Simulation summary

In the lab, ZrN (Fm-3m) shows a volume of 11.99 Å³/atom (diffraction).
Task: estimate the LAK result for rock salt ZrN.
Answer: volume per atom 12.4 Å³/atom